Computed values

[r²SCAN] CaLa13Zr2 [P4/mmm], far pair: average DOS within approximately ±0.4 eV of the Fermi level = 1.468 states/eV per atom
[r²SCAN] ScTiIr [P31m], neutral Ir vacancy (9-fold site), 27-atom cell: average DOS within approximately ±0.4 eV of the Fermi level = 1.020 states/eV per atom
[r²SCAN] Si55PC8 [Cm]: average DOS within approximately ±0.4 eV of the Fermi level = 0.102 states/eV per atom
[r²SCAN] rhombohedral Bi [R-3m], Sn_{Bi} defect, 1 in every 32 substituted (remark: doubtful): average DOS within approximately ±0.4 eV of the Fermi level = 0.215 states/eV per atom
[r²SCAN] B2 VRu, Lu_{V} defect, 25% Lu-doped: average DOS within approximately ±0.4 eV of the Fermi level = 0.851 states/eV per atom
[TASK] tetragonal CrIr4Rh2Pd [P-4m2]: average DOS within approximately ±0.4 eV of the Fermi level = 0.904 states/eV per atom, near-E_F spin polarization = 22.48 %, maximum site-projected spin moment = 3.021 μB
[BEEF-vdW] ZrTa5Mo6 [C2/m], neutral Zr-on-Ta antisite (site 1 of 3), 24-atom cell: average DOS within approximately ±0.4 eV of the Fermi level = 1.013 states/eV per atom
[LAK] L12 Fe3Ge: average DOS within approximately ±0.4 eV of the Fermi level = 0.404 states/eV per atom, near-E_F spin polarization = -13.47 %, maximum site-projected spin moment = 2.803 μB; vs observed: ordered moment = 2.2 μB (for Fe, by magnetisation measurements)
[r²SCAN] L21 TiMn2Al (remark: doubtful): average DOS within approximately ±0.4 eV of the Fermi level = 0.612 states/eV per atom, near-E_F spin polarization = -12.84 %, maximum site-projected spin moment = 2.454 μB
[rVV10] cubic MnIrCoGe [F-43m]: average DOS within approximately ±0.4 eV of the Fermi level = 0.377 states/eV per atom, near-E_F spin polarization = 48.34 %, maximum site-projected spin moment = 3.225 μB
[optB88-vdW] NbV2 [Fd-3m]: average DOS within approximately ±0.4 eV of the Fermi level = 1.291 states/eV per atom
[PBEsol] fluorite-type PtSn2 [Fm-3m], Lu substituting for Pt, 1 in 8: average DOS within approximately ±0.4 eV of the Fermi level = 0.389 states/eV per atom
[LDA] trigonal SnMoSe3Te [P3m1]: average DOS within approximately ±0.4 eV of the Fermi level = 0.267 states/eV per atom
[GAM] Sr9CaSi6 [C2/m]: average DOS within approximately ±0.4 eV of the Fermi level = 0.682 states/eV per atom
[r²SCAN] tetragonal Sr2Ag4SbAs3 [P-4m2], Sb_{i}^× defect, cell size N_atoms = 30: average DOS within approximately ±0.4 eV of the Fermi level = 0.222 states/eV per atom
[HSE06] hexagonal Y2NiSi3 [P6/mmm], Ni_{Si}^× defect, cell size N_atoms = 24: average DOS within approximately ±0.4 eV of the Fermi level = 0.379 states/eV per atom
[r²SCAN] monoclinic Y2Cu2Ge [C2/m]: average DOS within approximately ±0.4 eV of the Fermi level = 0.587 states/eV per atom
[optPBE-vdW] tetragonal Ta4CoAl [P4/mcc]: average DOS within approximately ±0.4 eV of the Fermi level = 0.884 states/eV per atom
[SOGGA11] cubic ScCoPdZn [F-43m], O_{i}^× defect, cell size N_atoms = 32: average DOS within approximately ±0.4 eV of the Fermi level = 0.519 states/eV per atom
[rVV10] rhombohedral Co3NiO8 [R-3m], V_{O}^× defect (next to 2 Co and 1 Ni), cell size N_atoms = 24: average DOS within approximately ±0.4 eV of the Fermi level = 0.751 states/eV per atom, near-E_F spin polarization = -43.47 %, total spin moment per cell = 5.682 μB, maximum site-projected spin moment = 0.696 μB
[HSEsol] TlSe-type InGaSe2: average DOS within approximately ±0.4 eV of the Fermi level = 0.104 states/eV per atom
[OFR2] fluorite-type CoSi2 [Fm-3m], Sb substituting for Co, 1 in 8: average DOS within approximately ±0.4 eV of the Fermi level = 0.231 states/eV per atom
[LDA] tetragonal MnCu2Ga [P4/mmm]: average DOS within approximately ±0.4 eV of the Fermi level = 0.485 states/eV per atom, maximum site-projected spin moment = 2.997 μB
[rev-vdW-DF2] Ni2In3 [P-3m1], Y substituting for In (6-fold site), 16.7% Y: average DOS within approximately ±0.4 eV of the Fermi level = 0.413 states/eV per atom